Computed values

Formula & Space group & System & Theory & Remark & Result & experiment \\
\hline
zircon (ZrSiO$_{4}$) & - & - & B1WC & - & calculated bandgap energy 6.30 eV & band gap = 6.5 eV (body-centred tetragonal, approximate experimental value) \\
rhombohedral HgZn$_{6}$S$_{7}$ & R3m & - & HSE06 & - & density ρ 4.673 g/cm³; average nearest-neighbor distance 2.358 Å; length of lattice vector a 3.876 Å; c 66.95 Å; average of the 4 shortest interatomic distances from the S site 2.382 Å & - \\
rhombohedral ordered In$_{0.4}$Sc$_{0.6}$N & R3m & - & PBEsol & - & effective mass of electrons 0.23 mₑ & - \\
orthorhombic Cs$_{2}$SnBrCl$_{3}$I$_{2}$ & Amm2 & - & PBEsol & - & hole effective mass m$_{h}$* harmonically averaged over directions 0.737 mₑ; energy relative to the Fmm2 ordering 4.586 meV/atom & - \\
monoclinic Ge$_{2}$BiO$_{3}$ & C2/m & - & LDA & - & density of states within about 0.4 eV of the Fermi energy 0.199 states/eV per atom & - \\
CdZn5STe3Se2 & Pm & - & PBEsol & - & E$_{f}$ -0.51 eV per atom & - \\
orthorhombic NiPt & Amm2 & +1% uniaxial strain along [001], other dimensions held & WC & - & density of states within about 0.2 eV of the Fermi energy 1.706 states/eV per atom; spin polarization near E$_{F}$ -68.97 %; maximum atom-resolved spin moment 0.833 μB & unstrained Ni0.5Pt0.5 (alloy, Fm-3m): ordered moment = 0.28 μB (for Ni, magnetic diffuse neutron scattering) \\
ScAg3As2O8 & C2/m & +2.4% biaxial strain in the (100) plane, other dimensions held & r2SCAN & doubtful & hole effective mass m$_{h}$* harmonically averaged over directions 3.863 mₑ & - \\
cubic TiMoMn$_{4}$ & F-43m & -1.6% biaxial strain in the (001) plane & r2SCAN & - & volume 12.2 Å3/atom & - \\
rhombohedral ZnHfO$_{3}$ & R-3 & - & MACE-MPA-0 (machine-learned potential) & - & E$_{f}$ -2.76 eV per atom & - \\
tetragonal Sc$_{3}$Ta$_{2}$N$_{5}$O$_{2}$ & I4/mmm & - & MACE-MPA-0 (machine-learned potential) & - & E$_{f}$ -1.68 eV per atom & - \\
tetragonal Mg$_{3}$IrAu$_{2}$ & P4/mmm & - & LDA & - & E$_{f}$ -0.54 eV per atom & - \\
orthorhombic TaCoNi$_{2}$ & Amm2 & -1.5% biaxial strain in the (001) plane & LDA (VWN) & - & density of states within about 0.2 eV of the Fermi energy 0.393 states/eV per atom & - \\
monoclinic C$_{5}$OsSe$_{5}$ & C2/c & - & rVV10 & - & volume 25.3 Å3/atom & - \\
MoCu2B4 & Immm & +2.25% uniaxial strain along [010] & r2SCAN & - & length of lattice vector a 3.038 Å; lattice parameter b 3.273 Å; c 12.66 Å; density ρ 7.028 g/cm³; average nearest-neighbor distance 1.947 Å; shortest center-to-vertex distance in the Cu coordination polyhedron 2.145 Å & - \\
monoclinic NaLi$_{3}$PtO$_{4}$ & Cm & Cm order with 58% unlike pairs & r2SCAN+rVV10 & - & volume 11.2 Å3/atom & - \\